Task: estimate the Stillinger-Weber (force field) result for HgCd3S3Se [P3m1].
Answer: shear modulus (Hill average) 34.10 GPa, Young's modulus (Hill average) 86.19 GPa, elastic constant C11 108.6 GPa, elastic constant C12 38.81 GPa, elastic constant C13 34.82 GPa and elastic constant C33 113.2 GPa

Q: What does PET-MAD-S 1.6 (machine-learned potential) give for pyrite FeS2 [Pa-3]?
A: The shear modulus (Hill average) is 123.9 GPa, the Young's modulus (Hill average) is 293.6 GPa, the elastic constant C11 is 362.9 GPa, the elastic constant C12 is 51.87 GPa, the elastic constant C44 is 106.3 GPa and the Poisson's ratio (Hill average) is 0.185.
In experiments on it, the shear modulus is 125.7 GPa (pyrite, 298 K, Voigt-Reuss-Hill average), the Young's modulus is 299.9 GPa (pyrite), the C11 is 360.9 GPa (pyrite, single crystal, approximate, bending and torsion), the C12 is 31 GPa (single crystal, 300 K), the C44 is 109.4 GPa (cubic, single crystal) and the Poisson's ratio is 0.137 (pyrite).

Task: estimate the PET-OMat-S (machine-learned potential) result for monoclinic CoNbAl$_6$ [C2/m].
Answer: shear modulus (Hill average) 63.06 GPa and Young's modulus (Hill average) 161.4 GPa

Q: What does GGA-PBEsol give for trigonal MgCd$_2$S$_2$Se [P3m1]?
A: The shear modulus (Hill average) is 16.60 GPa, the Young's modulus (Hill average) is 45.35 GPa, the elastic constant C11 is 84.48 GPa, the elastic constant C12 is 45.07 GPa and the elastic constant C13 is 39.72 GPa.

Q: What does PET-OMat-S (machine-learned potential) give for monoclinic Cd$_3$Zn$_3$SeTe$_5$ [Cm]?
A: The shear modulus (Hill average) is 16.83 GPa and the Young's modulus (Hill average) is 44.09 GPa.

Task: estimate the GFN1-xTB (tight binding) result for rhombohedral bismuth telluride (Bi$_2$Te$_3$) [R$\bar{3}$m].
Answer: shear modulus (Hill average) 18.53 GPa, Young's modulus (Hill average) 50.65 GPa, elastic constant C11 90.39 GPa, elastic constant C12 38.00 GPa, elastic constant C13 58.46 GPa and elastic constant C33 80.08 GPa
In experiments on it, the shear modulus is 18 GPa (polycrystal, 300 K, resonant ultrasound), the Young's modulus is 47 GPa (polycrystal, 300 K, resonant ultrasound), the C11 is 68.47 GPa (single crystal, 300 K, sound velocity), the C12 is 21.77 GPa (single crystal, 300 K), the C13 is 27 GPa (280 K, ultrasound) and the C33 is 47.68 GPa (single crystal, 300 K, sound velocity).

Q: What does MACE-MPA-0 (machine-learned potential) give for tetragonal Al$_3$As$_2$Sb [I$\bar{4}$m2]?
A: The shear modulus (Hill average) is 29.51 GPa, the Young's modulus (Hill average) is 77.25 GPa, the elastic constant C11 is 112.0 GPa, the elastic constant C12 is 31.06 GPa, the elastic constant C13 is 56.42 GPa and the elastic constant C33 is 94.58 GPa.

Task: estimate the PET-MAD-S 1.6 (machine-learned potential) result for cubic Ta$_7$Nb [Im$\bar{3}$m].
Answer: shear modulus (Hill average) 31.71 GPa, Young's modulus (Hill average) 88.04 GPa, elastic constant C11 157.6 GPa, elastic constant C12 118.5 GPa, elastic constant C44 43.81 GPa and Poisson's ratio (Hill average) 0.388